1. LiTiCoSn (space group F-43m): DFT (LDA) hole mass (harmonic mean over directions) 1.321 m_e, shear modulus (Hill average) 81.74 GPa, Young's modulus (Hill average) 206.8 GPa, elastic constant C11 239.3 GPa, elastic constant C12 100.0 GPa
2. TaIrCoCu (space group F-43m): DFT-HSE06 density of states within about 0.2 eV of the Fermi level 0.089 states/eV per atom
3. GaIn4AsSb4 (space group R3m): DFT-r2SCAN density of states within about 0.2 eV of the Fermi level 0.059 states/eV per atom
4. BaLuAgS3 (space group Cmcm), ε_biax = +1% in the (001) plane: DFT-r2SCAN volume 24.1 Å³ per atom
5. ordered NbFeRuAl0.75Ga0.25 (space group P-43m): PET-OMat-S (machine-learned potential) bulk modulus 218 GPa
6. MoNi5 (space group P-62m): DFT-r2SCAN density of states within about 0.2 eV of the Fermi level 1.106 states/eV per atom
7. TaSn2 (space group P6422): DFT-PBEsol density 11.49 g/cm³, mean distance to the nearest neighbour 2.898 Å, lattice constant a 5.327 Å, lattice constant c 7.377 Å, mean distance from the Ta site to its 10 nearest neighbours 3.005 Å
8. Hf3Cr2C4N (space group R3m): DFT-PBEsol (remark: doubtful) volume 10.6 Å³ per atom
9. CsTlTaCl6 (space group P3m1), +3% biaxial strain in the (0001) plane, other dimensions held: DFT-r2SCAN density of states within about 0.2 eV of the Fermi level 1.190 states/eV per atom, energy relative to the unstrained cell 5.366 meV/atom, mean in-plane stress, positive in tension 1.031 GPa
10. GaAl6Sb4As3 (space group R3m): PBEsol0 calculated band gap 1.57 eV
11. BaZrN2 (space group P4/nmm), -1.5% axial strain in the [001] direction: DFT-HSE06 volume 18.0 Å³ per atom
12. GaVO4 (gallium vanadate) (space group I41/amd): DFT-HSE06 energy of formation -2.11 eV per atom
13. Fe4MnCoPt4Ni2 (space group P4mm): DFT-HSE06 (remark: doubtful: the cell isn't fully relaxed) calculated band gap 0.00 eV
14. α-molybdenum diboride: PET-OMat-S (machine-learned potential) shear modulus (Hill average) 154.9 GPa, Young's modulus (Hill average) 392.6 GPa, elastic constant C11 572.4 GPa, elastic constant C12 108.9 GPa, elastic constant C13 214.9 GPa, elastic constant C33 336.8 GPa [experiment: MoB2 (phase not stated): Young's modulus 569 GPa]
15. YHfN2 (space group R-3m): DFT-HSE06 density of states within about 0.2 eV of the Fermi level 0.178 states/eV per atom, mean Fermi velocity 10.54 10⁵ m/s
16. RbZn2I5 (space group C2): DFT-PBEsol volume 39.7 Å³ per atom
17. Zr8Mo (space group I4/mmm): DFT-HSE06 calculated band gap 0.00 eV
18. Fe13Ga3 (space group Amm2), at 5 GPa: TASK density of states within about 0.4 eV of the Fermi level 0.468 states/eV per atom, spin polarisation near the Fermi level -43.35 %, largest spin moment on one atom 2.795 μB
19. MgSn5Se6 (space group C2/m): DFT-HSE06 calculated smallest direct gap 0.561 eV
20. HfNi4Au (space group F-43m): DFT-r2SCAN bulk modulus 211 GPa
21. C10H8ClN3 (space group P-1): rVV10 volume 10.1 Å³ per atom [experiment: volume 10.36 Å³/atom (100 K, diffraction)]
22. InSe (indium monoselenide) (space group I4/mmm), ε_biax = -3% in the (110) plane: DFT-r2SCAN volume 24.0 Å³ per atom
23. Ba2In2P2O (space group I4/mmm): MACE-MPA-0 (machine-learned potential) bulk modulus 53 GPa
24. Ni8Al (space group I4/mmm): MACE-MPA-0 (machine-learned potential) shear modulus (Hill average) 82.23 GPa, Young's modulus (Hill average) 215.7 GPa, elastic constant C11 333.7 GPa, elastic constant C12 77.30 GPa, elastic constant C13 160.8 GPa, elastic constant C33 250.3 GPa